Simulation summary

According to DFT-HSE06, Bi1 Cu1 S2(11-20) surface in R-3m, no. 166 (10.4-Å-thick slab) has an EA of 4.0 eV.
At the DFT-HSE06 level, fluorite calcium fluoride shows a cell parameter a of 5.468 Å, a crystal density of 3.173 g/cm3, a mean nearest-neighbor separation of 2.368 Å and a separation of the closest pair of atoms of 2.368 Å. When CaF2 (Fm-3m) is measured, a = 5.45 Å and the density is 3.181 g/cm³ (fluorite, 293 K, X-ray density).
At the DFT-HSE06 level, Nb3 O15 Sr5 V1 in P3m1, no. 156 shows a crystal density of 5.398 g/cm3, a mean nearest-neighbor separation of 2.026 Å, a cell parameter a of 5.602 Å, a lattice constant c of 11.41 Å, an average distance from Nb to its 3 nearest neighbors of 1.889 Å and an average distance from V to its 3 nearest neighbors of 1.700 Å.
According to optB88-vdW, Pt-site Sn (Sn_Pt) in Pt1 Si2 in Pnnm, no. 58 (on 1 of 8 sublattice sites) (remark: doubtful: it includes the strain energy of another functional's geometry) has an energy of substitution of 2.3 eV.
According to AM05, platinum silicide (PtSi) in I4/mcm, no. 140 (remark: doubtful: it includes the strain energy of another functional's geometry) has a formation enthalpy of -0.5 eV atom⁻¹. Measurements on PtSi (Pnma) find a formation enthalpy of -120 kJ/mol (298.15 K).
According to PBEsol+SOC, Co1 Ni2 Pt1(100) surface in I-4m2, no. 119 (3.6-Å-thick slab) has a work function of 5.2 eV.
At the r2SCAN+D4 level, As substituting for S (next to 2 Hg and 4 Mg) in Mg3HgS4 in Cmmm (1 in 16) (remark: doubtful: the moment doesn't fit the electron count, so bands are partly filled on this k-mesh) shows a net spin magnetic moment per cell of 0.556 Bohr magnetons and a highest spin moment of any atom of 0.115 Bohr magnetons.
At the HSE12s+SOC level, the (001) facet of niobium metal (Nb) in Cccm, no. 66 (7.2-Å-thick slab) shows a theoretical bandgap of 0.0 eV. In the lab, bulk Nb (phase not stated) shows a band gap of 0 eV (a metal, no gap).
At the DFT-r2SCAN level, Al1 La1 Pt1 Si2(100) surface in I4mm, no. 107 (13.0-Å-thick slab) shows a mean nearest-neighbor separation of 2.590 Å, a film thickness (nucleus to nucleus) of 11.14 Å and a separation of the closest pair of atoms of 2.331 Å.
At the PBEsol+D3(BJ) level, As1 Cs2 Tl1(010) surface in P21/m, no. 11 (9.9-Å-thick slab) (remark: doubtful: it includes the strain energy of another functional's geometry) shows a surface formation energy of 0.4 J/m^2.
According to SG4, Ag substituting for Sn in Ti2Sn in P63/mmc (1 in 12) has a density of states within about 0.4 eV of the Fermi energy of 1.038 states/eV per atom.
At the DFT-HSE06 level, Cu-site Ag (Ag_Cu) in Al7 Cu1 in Fm-3m, no. 225 (Ag doping level: 12.5%) (remark: doubtful: the k-mesh, or the interpolation on it, may be too coarse) shows a density of states within about 0.4 eV of the Fermi energy of 0.308 states/eV per atom.
At the rev-vdW-DF2 level, Pd2 Zn2 Zr1 in P4/mbm, no. 127 (remark: doubtful: it includes the strain energy of another functional's geometry) shows a formation enthalpy of -0.5 eV atom⁻¹.
According to HISS, Gd2 Ge1 Ni8 Si1 in Immm, no. 71 has a density of states within about 0.4 eV of the Fermi energy of 0.375 states/eV per atom, a spin polarisation near the Fermi level of 3.51 % and a highest spin moment of any atom of 7.084 Bohr magnetons.
According to DFT-PBEsol, O-site As (As_O) in iron(II) molybdate (FeMoO4) in F-43m, no. 216 (on 1 of 16 sublattice sites) has a cell parameter a of 8.561 Å, an average distance from the dopant site to its 2 nearest neighbors of 2.270 Å and a relative change in volume per atom of 4.373 %.
According to DFT-HSE06, neutral H at an interstitial site (H_i) in Ge4 Pd1 Rh3 Sr2 in P-4m2, no. 115 (30-atom simulation cell) has a density of states within about 0.4 eV of the Fermi energy of 0.483 states/eV per atom.
At the HISS level, a neutral vacant As site (Va_As) in a sheet of As1 S6 Sb3 (40-atom simulation cell) shows a theoretical widest gap in the density of states around E_F of 1.115 eV and a highest spin moment of any atom of 0.106 Bohr magnetons.
At the DFT-r2SCAN level, SrAu2Sn2 in P-1 shows a theoretical bandgap of 0.0 eV.
According to DFT-PBEsol, Pt-site W (W_Pt) in Mn1 Pt1 in P4/mmm, no. 123 (on 1 of 16 sublattice sites) (remark: doubtful: the run may have ended in a false, metastable or unconverged electronic or spin state) has a cell parameter a of 2.726 Å, a lattice constant c of 3.717 Å, an average distance from the dopant site to its 12 nearest neighbors of 2.692 Å and a relative change in volume per atom of -0.564 %.
At the PET-OMat-S (machine-learned potential) level, Rh1 Ti2(110) surface in I4/mmm, no. 139 (6.4-Å-thick slab) shows a surface formation energy of 1.9 J/m^2.
According to GAM, Cd-site Ag (Ag_Cd) in Al1 Cd1 Sb1 Te1 in R3m, no. 160 (on 1 of 7 sublattice sites) (remark: doubtful) has an energy of substitution of 1.0 eV.
At the SevenNet-l3i5 (machine-learned potential) level, N-site C (C_N) in B1 Ir1 N1 Sr1 in P4/nmm, no. 129 (on 1 of 8 sublattice sites) shows an energy of substitution of 3.4 eV.
At the DFT-r2SCAN level, Bi1 In1 O4(010) surface in Cmmm, no. 65 (10.6-Å-thick slab) shows a mean nearest-neighbor separation of 2.109 Å, a film thickness (nucleus to nucleus) of 9.790 Å and a separation of the closest pair of atoms of 2.044 Å.
At the HSE12s level, the (10-10) surface of ZrV2 in P63/mmc (4.5 Å film) (remark: doubtful: it includes the strain energy of another functional's geometry) shows a surface formation energy of 1.9 J/m^2.